First-principles data

compound  symmetry  case  method  remark  result  measured
lead hafnium oxide  #46  -  HSE06  -  calculated maximum bandgap in the neighbourhood of the Fermi energy 3.087 eV; calculated highest occupied to lowest unoccupied eigenvalue gap 3.087 eV  PbHfO3 (perovskite, Pbam): band gap 3.4 eV (optical measurement)
Ga2Al5PAs6  #8  neutral V_{Al} (site 4 of 5), 28 atoms per supercell  HSE06  -  calculated maximum bandgap in the neighbourhood of the Fermi energy 1.081 eV; calculated highest occupied to lowest unoccupied eigenvalue gap 0.000 eV  -
SnPSe3  #7  -  rev-vdW-DF2  -  calculated maximum bandgap in the neighbourhood of the Fermi energy 1.176 eV; calculated highest occupied to lowest unoccupied eigenvalue gap 1.176 eV  band gap 2.0 eV (77 K)
CdSiPAs  #9  Hg_{Cd}, sublattice concentration 1/8  HSE12s  -  calculated maximum bandgap in the neighbourhood of the Fermi energy 1.785 eV; calculated highest occupied to lowest unoccupied eigenvalue gap 1.785 eV  -
Y3Sc4InN8  #160  neutral V_{Sc} (site 3 of 4), 48 atoms per supercell  r2SCAN  doubtful: the moment doesn't fit the electron count, so bands are partly filled on this k-mesh  calculated maximum bandgap in the neighbourhood of the Fermi energy 0.781 eV; calculated highest occupied to lowest unoccupied eigenvalue gap 0.000 eV  -
FrPbF3  #161  neutral V_{Fr}, 30 atoms per supercell  r2SCAN  doubtful: the moment doesn't fit the electron count, so bands are partly filled on this k-mesh  calculated maximum bandgap in the neighbourhood of the Fermi energy 3.053 eV; calculated highest occupied to lowest unoccupied eigenvalue gap 0.000 eV  -
stannite Cu2CdSnS4  I-42m  Be substituting for Cd, 1 in 4  HSE06  doubtful  calculated maximum bandgap in the neighbourhood of the Fermi energy 1.072 eV  undoped Cu2CdSnS4 (tetragonal, I-42m): band gap 1.4 eV
MgCdHg6Se8  #38  -  PBE0  -  calculated maximum bandgap in the neighbourhood of the Fermi energy 0.861 eV; calculated highest occupied to lowest unoccupied eigenvalue gap 0.861 eV  -
BaGe7P12  #148  Sb_{Ge} (6-fold site), sublattice concentration 1/14  HSE06  -  calculated maximum bandgap in the neighbourhood of the Fermi energy 1.200 eV; calculated highest occupied to lowest unoccupied eigenvalue gap 0.000 eV  undoped BaGe7P12 (R-3): band gap 1.6 eV (powder, diffuse reflectance)
SrCaMnO4  #107  neutral Ca_{Mn}, 28 atoms per supercell  DD-r2SCANH  -  calculated maximum bandgap in the neighbourhood of the Fermi energy 1.316 eV; calculated highest occupied to lowest unoccupied eigenvalue gap 0.443 eV; net spin magnetization integrated over the cell 1 Bohr magnetons; maximum atom-resolved spin moment 2.629 Bohr magnetons  -
LiAgGa2Se4  #82  I_{Se}, sublattice concentration 1/20  MS-PBEl  -  calculated maximum bandgap in the neighbourhood of the Fermi energy 1.465 eV; calculated highest occupied to lowest unoccupied eigenvalue gap 0.000 eV  undoped Li0.5Ag0.5GaSe2 (alloy, I-42d): band gap 2.2 eV
Ba6Ni5O15  #155  Co_{Ni} (site 2 of 3), sublattice concentration 1/5  HSE06  doubtful  calculated maximum bandgap in the neighbourhood of the Fermi energy 1.726 eV  -
NaMnBi  #129  -  LDA  -  calculated maximum bandgap in the neighbourhood of the Fermi energy 0.202 eV; calculated highest occupied to lowest unoccupied eigenvalue gap 0.202 eV  -
RbKAuSb  #38  Te_{Sb} (10-fold site), sublattice concentration 1/8  TASK  -  calculated maximum bandgap in the neighbourhood of the Fermi energy 1.089 eV; calculated highest occupied to lowest unoccupied eigenvalue gap 0.000 eV  -
Hg2TeBr3  #14  -  GW (G0W0@r2SCAN)  -  calculated maximum bandgap in the neighbourhood of the Fermi energy 2.967 eV; calculated highest occupied to lowest unoccupied eigenvalue gap 2.967 eV  band gap 2.03 eV (optical absorption edge)
calcium monoaluminate  #11  -  DD-r2SCANH  -  calculated maximum bandgap in the neighbourhood of the Fermi energy 8.724 eV; calculated highest occupied to lowest unoccupied eigenvalue gap 8.724 eV  -
antifluorite dimagnesium germanide  #225  Te_{Ge}, sublattice concentration 1/16  BLYP  -  calculated maximum bandgap in the neighbourhood of the Fermi energy 0.337 eV; calculated highest occupied to lowest unoccupied eigenvalue gap 0.000 eV  undoped Mg2Ge (Fm-3m): band gap 0.57 eV
hafnon (hafnium(IV) silicate)  -  Pd_{Hf}, sublattice concentration 1/8  r2SCAN  -  calculated maximum bandgap in the neighbourhood of the Fermi energy 3.973 eV; calculated highest occupied to lowest unoccupied eigenvalue gap 1.063 eV  undoped HfSiO4 (amorphous): band gap 6.0 eV
zinc tantalate  #136  Sb_{Ta}, sublattice concentration 1/8  M06  -  calculated maximum bandgap in the neighbourhood of the Fermi energy 5.131 eV; calculated highest occupied to lowest unoccupied eigenvalue gap 5.131 eV  undoped ZnTa2O6 (Pbcn): band gap 4.36 eV
davemaoite (monocalcium silicate)  #221  -  HSE06  -  calculated maximum bandgap in the neighbourhood of the Fermi energy 5.817 eV; calculated highest occupied to lowest unoccupied eigenvalue gap 5.817 eV  -
BaSrBiAt  #160  Ca_{Sr}, sublattice concentration 1/7  HSE06  -  calculated maximum bandgap in the neighbourhood of the Fermi energy 1.406 eV; calculated highest occupied to lowest unoccupied eigenvalue gap 1.406 eV  -
calcium magnesium nitride  #164  As_{N}, sublattice concentration 1/18  HSE06  -  calculated maximum bandgap in the neighbourhood of the Fermi energy 2.747 eV; calculated highest occupied to lowest unoccupied eigenvalue gap 2.747 eV  undoped CaMg2N2 (trigonal P-3m1): band gap 3.2 eV (powder, 300 K, diffuse reflectance)
cadmium indium selenide  #121  neutral V_{In} (site 2 of 2), 28 atoms per supercell  PBEsol  -  calculated maximum bandgap in the neighbourhood of the Fermi energy 0.619 eV; calculated highest occupied to lowest unoccupied eigenvalue gap 0.000 eV  undoped CdIn2Se4 (α, P-42m): band gap 1.61 eV (83 K, indirect, photoconductivity)
ZrSn2S4Se2  #12  -  HSE06+D3(BJ)  -  calculated maximum bandgap in the neighbourhood of the Fermi energy 1.222 eV; calculated highest occupied to lowest unoccupied eigenvalue gap 1.222 eV  -
tungsten(IV) selenide  -  free-standing 2D crystal  HSEsol  -  calculated maximum bandgap in the neighbourhood of the Fermi energy 1.978 eV; calculated highest occupied to lowest unoccupied eigenvalue gap 1.978 eV  -
bridgmanite (magnesium metasilicate)  -  Ga_{Mg}, sublattice concentration 1/8  r2SCAN+rVV10  -  calculated maximum bandgap in the neighbourhood of the Fermi energy 4.062 eV; calculated highest occupied to lowest unoccupied eigenvalue gap 0.869 eV  undoped MgSiO3 (enstatite, Pbca): band gap 8.8 eV (300 K, normal-incidence specular reflectance)
chalcopyrite magnesium germanium diarsenide  -  -  DD-r2SCANH  -  calculated maximum bandgap in the neighbourhood of the Fermi energy 1.623 eV; calculated highest occupied to lowest unoccupied eigenvalue gap 1.623 eV  -
wolframite-type iron orthovanadate  -  -  HSE06  not the ground state  calculated maximum bandgap in the neighbourhood of the Fermi energy 2.451 eV; calculated highest occupied to lowest unoccupied eigenvalue gap 2.451 eV; maximum atom-resolved spin moment 4.094 Bohr magnetons  FeVO4 (P-1): ordered moment 4.51 μB (for Fe, the largest of three sites, along the ellipse's major axis, at 2 K, by neutron diffraction); FeVO4 (phase I, P-1): band gap 2.1 eV
Nb6Mn3O11  #164  neutral V_{O} (next to 2 Mn and 2 Nb), 40 atoms per supercell  GW (G0W0@r2SCAN)  not the ground state  calculated maximum bandgap in the neighbourhood of the Fermi energy 0.757 eV; calculated highest occupied to lowest unoccupied eigenvalue gap 0.757 eV  -
ilmenite cadmium metastannate  -  Te_{Sn}, sublattice concentration 1/8  DD-r2SCANH  -  calculated maximum bandgap in the neighbourhood of the Fermi energy 2.356 eV; calculated highest occupied to lowest unoccupied eigenvalue gap 2.356 eV  undoped CdSnO3 (ilmenite, R-3): band gap 3.07 eV
Li2CoGeS4  Pc  Cu substituting for Co, 1 in 4  r2SCAN+rVV10  -  calculated maximum bandgap in the neighbourhood of the Fermi energy 1.185 eV; calculated highest occupied to lowest unoccupied eigenvalue gap 0.086 eV  -
SrAl2Se4  #66  Ge_{Al}, sublattice concentration 1/16  HSE06  -  calculated maximum bandgap in the neighbourhood of the Fermi energy 1.720 eV; calculated highest occupied to lowest unoccupied eigenvalue gap 0.841 eV; net spin magnetization integrated over the cell 1 Bohr magnetons; maximum atom-resolved spin moment 0.161 Bohr magnetons  -